Simulation summary

At the HSE level, ZnCaGeO4 (space group Cmcm, orthorhombic) shows a calculated energy gap of 4.23 eV. According to r²SCAN, InTiHf2C (space group P4/mmm, tetragonal) has a DOS at EF with SOC of 0.58 per eV per atom. At the r²SCAN level, YRhCu4 (space group Cmmm) shows an absorption cross section per unit volume of a small sphere in water from 400 to 700 nm of 16 μm²/μm³ and an absorption cross section per unit volume of a small sphere in water from 700 to 1350 nm of 3.6 μm²/μm³. At the r²SCAN level, Mo6TlS8 (space group R-3, rhombohedral) shows a band center ε_3p − EF of occupied S states of -3.68 eV. At the HSE level, AuYCaTe3 (space group P21/m, monoclinic) shows a calculated smallest direct gap of 0.88 eV, a calculated fundamental gap including spin–orbit effects of 0.65 eV and a calculated Eg^dir (with SOC) of 0.78 eV. At the r²SCAN level, Al2ZrSc (space group Cmmm, orthorhombic) shows a bare Drude plasma energy of 3.90 eV, a minimum unscreened plasma energy over polarizations of 3.76 eV, an energy of the lowest-lying plasmon of 15.27 eV, a plasmonic figure of merit −ε′/ε″ at 633 nm of 0.07, a solar-weighted absorptance of an optically thick sample of 44 % and a T_vis of a 10 nm film of 27 %. At the r²SCAN level, RuCuLaSrO6 (space group Pc, monoclinic) shows a formation energy per atom of -2.19 eV atom⁻¹. At the r2SCAN+rVV10 level, PuAuBr6 (space group C2/m, monoclinic) shows a minimum gold–bromine bond distance d_min of 2.62 angstrom and a minimum plutonium–bromine bond distance d_min of 2.68 angstrom. At the r²SCAN level, Na2Cd(SO4)2·4H2O (space group P21/c, monoclinic) shows a G-modulus of 18.3 GPa, a Young's modulus of elasticity of 46.8 GPa, a Poisson ratio (ν) of 0.28, a volumetric mass density of 2.72 g/cm³, a B of 35.1 GPa and a Ranganathan–Ostoja-Starzewski anisotropy index of 0.25. At the r²SCAN level, Li3AmS3 (space group R-3) shows an Am-6d N(EF) per eV per Am atom of 0.032, an Am-5f N(EF) per eV per Am atom of 1.08 and a S-3p N(EF) per eV per S atom of 0.11. At the r²SCAN level, RuCuRbF6 (space group C2/c, monoclinic) shows an effective mass of holes at 4° to the bc-plane normal of 3.0 m0, a mh* (∥ b) of 8.9 m0 and an effective hole mass along a direction tilted 4° from the c axis of 21 m0. According to r²SCAN, Mn12Ti2P7 (space group P-6, hexagonal) has a formation energy per atom of -0.65 eV atom⁻¹. At the r2SCAN+U level, Cu2Ag5F12 (space group Cm, monoclinic) shows a formation energy per atom of -1.44 eV atom⁻¹. According to r²SCAN, GaCu2BS4 (space group I-4, tetragonal) has a mean Bader basin volume V_Bader of Cu of 13.4 Å^3, a mean Bader basin volume V_Bader of Ga of 12.1 Å^3, a mean Bader basin volume V_Bader of B of 4.0 Å^3 and a mean Bader basin volume V_Bader of S of 21.8 Å^3. According to r2SCAN+U, nickel(II) metavanadate (NiV2O6) (space group C2/c, monoclinic) has an electron effective mass for density of states calculations of 10 m0, a 300 K effective density of conduction-band states NC of 8.3e+20 cm^-3, a splitting between the lowest CB and the next like-spin CB of 0.00 eV, a ΔE from CBM to opposite-spin CBM of 0.01 eV, a hole effective mass mp* of 6.4 m0 and a density-of-states mass md* for holes of 3.8 m0. According to r2SCAN+U, MoBaO3 (space group Cm, monoclinic) has a valence-band hole effective mass at an angle of 13° to the reciprocal axis c* of 0.68 m0 and a mh* (∥ b) of 5.1 m0. At the r²SCAN level, Ga2Pt3La (space group P6/mmm, hexagonal) shows an absorption cross section per unit volume of a small sphere in water from 400 to 700 nm of 23 μm²/μm³ and an absorption cross section per unit volume of a small sphere in water from 700 to 1350 nm of 5.8 μm²/μm³. At the r2SCAN+U level, Mn6Mg4CsO15 (space group Im-3m, cubic) shows an absorption cross section per unit volume of a small sphere in water from 400 to 700 nm of 5.7 μm²/μm³ and an absorption cross section per unit volume of a small sphere in water from 700 to 1350 nm of 19 μm²/μm³. According to r²SCAN, SrAlF6 (space group R-3m) has a plasma frequency of 1.12 eV, an rms band velocity at the Fermi level of 1.06 ×10⁵ m/s, a resistivity–mean free path product (ρλ) of 51.6 ×10⁻¹⁶ Ω m², a plasma frequency along the direction where it is lowest of 0.51 eV, an ωp,max of 1.33 eV and a product of bulk resistivity and mean free path (ρ0λ) along the optimal axis of 38.7 ×10⁻¹⁶ Ω m². According to r2SCAN+U+rVV10, MnZn2Cl6 (space group C2/c, monoclinic) has a formation energy per atom of -1.43 eV atom⁻¹. At the r2SCAN+rVV10 level, C6H16Cu2N2O12 (space group P-1, triclinic) shows a volume per atom of 8.7 Å^3/atom. In experiments on it, the volume is 9.22 Å³/atom (293 K, diffraction). According to r2SCAN+U shifted to the HSE06 gap, Cu2MnAsO6 (space group P1) has a long-wavelength refractive index of 3.12, a high-frequency dielectric constant of 9.74, a n at 589 nm of 2.65, a long-wavelength refractive-index anisotropy of 0.714, a 589 nm birefringence of 0.810 and an energy at which direct absorption first reaches 1 per micrometre of 1.21 eV. According to r²SCAN, heazlewoodite (trinickel disulphide) has a real part of the dielectric function at 633 nm of -8.6 and an absorptive part ε2 of the complex permittivity for 633 nm light of 15. At the r²SCAN level, C17H12BrClN2O (space group P-1, triclinic) shows a r2SCAN-calculated gap in the absence of spin-orbit effects of 2.71 eV. At the r²SCAN level, Ca4Pd3Au (space group Pmm2) shows a bare Drude plasma energy of 3.73 eV, a minimum unscreened plasma energy over polarizations of 3.35 eV, an energy of the lowest-lying plasmon of 8.90 eV, a plasmonic figure of merit −ε′/ε″ at 633 nm of 0.41, a solar-weighted absorptance of an optically thick sample of 44 % and a T_vis of a 10 nm film of 37 %. At the r²SCAN level, lutetium metaphosphate (LuP3O9) (space group Cc, monoclinic) shows a per-atom electron population of the occupied Lu(5d) states of 1.1, a band center ε_5d − E_VBM of occupied Lu states of -3.48 eV, a per-atom electron population of the occupied Lu(4f) states of 14, a band center ε_4f − E_VBM of occupied Lu states of -1.15 eV, a per-atom electron population of the occupied P(3p) states of 1.1 and a band center ε_3p − E_VBM of occupied P states of -5.77 eV. At the r2SCAN+rVV10 level, ScCe2I6 (space group C2/m, monoclinic) shows a mh* (∥ b) of 2.3 m0, an effective mass of holes at 11° to the bc-plane normal of 12 m0 and an effective hole mass along a direction tilted 11° from the c axis of 29 m0. According to r²SCAN, Ir5Nb4Sb5 (space group I-4, tetragonal) has an energy offset between the first and second valence bands of 0.03 eV. According to r²SCAN, AlZnAg (space group P3m1, trigonal) has an Im ε_inter at ħω = 0.5 eV of 126, an Im ε_inter at ħω = 0.75 eV of 136, an Im ε_inter at ħω = 1 eV of 84, an Im ε_inter at ħω = 1.25 eV of 57, an Im ε_inter at ħω = 1.5 eV of 44 and an Im ε_inter at ħω = 2 eV of 26. According to r2SCAN+rVV10, RuLa4Se2S (space group P2/m, monoclinic) has a per-atom electron population of the occupied La(5d) states of 2.0, a band center ε_5d − EF of occupied La states of -2.92 eV, a per-atom electron population of the occupied La(4f) states of 0.2, a band center ε_4f − EF of occupied La states of -2.22 eV, a per-atom electron population of the occupied Ru(4d) states of 7.4 and a band center ε_4d − EF of occupied Ru states of -1.97 eV. At the r²SCAN level, AlPt3Ni (space group Cmcm, orthorhombic) shows a magnitude of e²qQ/h at the Al site of 2.63 MHz and a maximum aluminum nuclear quadrupole resonance (NQR) frequency of 0.763 MHz. According to r2SCAN+rVV10, chalcopyrite ZnGeSb2 has a band center ε_5s − E_VBM of occupied Sb states of -9.67 eV, a per-atom electron population of the occupied Sb(5p) states of 3.7 and a band center ε_5p − E_VBM of occupied Sb states of -3.04 eV.